Computed values

TiFeCl6, free-standing 2D crystal
functional: PBEsol
formation enthalpy: -1.29 eV atom⁻¹

β-GaN, pressure: 1.5 GPa
functional: GW (G0W0 from LDA)
calculated VBM–CBM gap: 2.82 eV
lab value: GaN (zincblende, F-43m) at ambient pressure: band gap = 3.3 eV (0 K)

Mn2PI (#8), uniaxial [100] strain of -3%
functional: PBE
remark: doubtful
hole effective mass mh* harmonically averaged over directions: 0.470 m_0

Hg4Zn4S7Se (#156), ε = -4.5% along [0001], all other strain components zero
functional: PW91
calculated smallest direct gap: 0.279 eV

GaSc2N3 (I4/mmm)
functional: PET-MAD-S 1.6 (machine-learned potential)
volume: 10.8 A^3/atom

K3SbTe4 (#161)
functional: PBE
me*: 0.46 m_0

FeCoPdNi (#47)
functional: vdW-DF-cx
volume: 11.9 A^3/atom

IrSi (#198), uniaxial [001] strain of +1%
functional: LDA
softest optical mode frequency at q = 0 (negative if unstable): 115.0 cm-1

WMoSe3Te (#156), uniaxial [0001] strain of -0.8%
functional: PET-OMAD-S+D3(BJ) (machine-learned potential)
volume: 19.6 A^3/atom

ordered Zr0.5Ti0.5O2 (#8), uniaxial [010] strain of +0.8%
functional: LDA
remark: doubtful
me*: 3.71 m_0

TiW (#65), ε = +3% along [010], all other strain components zero
functional: PBE
remark: without LO-TO splitting
highest-frequency Γ mode without LO–TO splitting: 214 cm-1

HfZr2TiO8 (#10), +2% (001) biaxial strain, out-of-plane dimension fixed
functional: PBE0
calculated VBM–CBM gap: 4.54 eV

Ru3NiCuAl3 (#38), (001) in-plane biaxial strain of +1%
functional: PBEsol
volume: 12.9 A^3/atom

BaPbZr2O6 (#25)
functional: LDA
formation enthalpy: -3.21 eV atom⁻¹

NiSe (#225), (001) in-plane biaxial strain of +1%
functional: PBE
N(E) within ~0.2 eV of EF: 0.797 states/eV per atom
mean Fermi velocity ⟨vF⟩: 6.585 10⁵ m/s
ΔE vs. the undeformed cell: 2.477 meV per atom
mean in-plane stress σ∥ (positive = tensile): 2.279 GPa

TiSnSe4 (#156), pressure: 1.5 GPa
functional: PBE+D3(BJ)
length of lattice vector a: 3.653 Å
lattice constant c: 11.65 Å
density ρ: 5.951 g cm⁻³
⟨dNN⟩: 2.623 Å
mean bond length between the Se site and its 3 nearest neighbours: 2.624 Å

Al8Te2Se5S (Pm), +4.5% uniaxial strain along [100]
functional: PBE+D3(BJ)
longest Se bond length in the first coordination shell: 2.544 Å
avg. transverse strain εT: -1.029 %

BAlAsSb (#25)
functional: PBEsol
Voigt–Reuss–Hill shear modulus: 47.29 GPa
Hill Young's modulus EH: 118.6 GPa

HfZr (Cmmm), at 3 GPa
functional: RPBE
N(E) within ~0.2 eV of EF: 1.620 states/eV per atom
mean Fermi velocity ⟨vF⟩: 3.558 10⁵ m/s

rutile TiO2 (#136)
functional: GW (G0W0 from PBE)
calculated VBM–CBM gap: 3.20 eV
lab value: band gap = 3.0 eV (rutile, direct)

CrSBr (Pmmn), spins ferromagnetic
functional: LDA (VWN)
magnetic moment per atom: 1.00 μ_B/atom
lab value: CrSBr (orthorhombic layered van der Waals, Pmmn): saturation moment per atom = 0.9167 μB (single crystal, in a saturating field, magnetization)

Ta2Pt2SSe7 (#6), (001) in-plane biaxial strain of +1.5%
functional: PBE+D3(BJ)
calculated VBM–CBM gap: 0.00 eV

Ti2TaNbRu4 (P4/mmm), +2% uniaxial strain along [110]
functional: r2SCAN
length of lattice vector a: 4.435 Å
lattice constant c: 6.190 Å
density ρ: 10.56 g cm⁻³
⟨dNN⟩: 2.701 Å
smallest first-neighbour distance of titanium: 2.699 Å
longest Ti bond length in the first coordination shell: 2.709 Å

WTi2VS8 (#35), +3.6% (001) biaxial strain, out-of-plane dimension fixed
functional: r2SCAN
N(E) within ~0.4 eV of EF: 0.613 states/eV per atom
ΔE vs. the undeformed cell: 31.77 meV per atom
mean in-plane stress σ∥ (positive = tensile): 6.837 GPa

CsH2PO4 (#11), uniaxial [001] strain of -4.5%
functional: PBEsol
mean electronic dielectric constant ε∞: 2.475
n∞ (orientational average): 1.573
lab value: unstrained CsH2PO4 (P21/m): refractive index = 1.508 (at 589 nm, least principal value, optical microscopy)

Co3Ir (Pmm2), +1% biaxial strain in the (001) plane
functional: PBE
longest Co bond length in the first coordination shell: 2.636 Å
(001) out-of-plane strain: -0.722 %

Na2H2PCl (Pm)
functional: PBE
volume: 18.7 A^3/atom

MnNiAl2 (#123)
functional: PW91
magnetic moment per atom: 0.54 μ_B/atom
lab value: Ni0.5Mn0.5Al (alloy, Pm-3m): saturation moment per atom = 0.385 μB (4 K, vibrating sample magnetometry)

CdPbSe2 (#99), pressure: 1 GPa
functional: rVV10
N(E) within ~0.2 eV of EF: 0.187 states/eV per atom
mean Fermi velocity ⟨vF⟩: 5.040 10⁵ m/s

MoOF2 (#123), pressure: 3 GPa
functional: PBE
N(E) within ~0.2 eV of EF: 0.690 states/eV per atom
mean Fermi velocity ⟨vF⟩: 4.103 10⁵ m/s

ordered Mg0.6Zn0.4O (#166)
functional: MACE-MPA-0+D3(BJ) (machine-learned potential)
c44: 77.88 GPa

Ru3Co2Cu (#6), uniaxial [010] strain of -3%
functional: PBE
longest Co bond length in the first coordination shell: 2.738 Å
avg. transverse strain εT: 0.921 %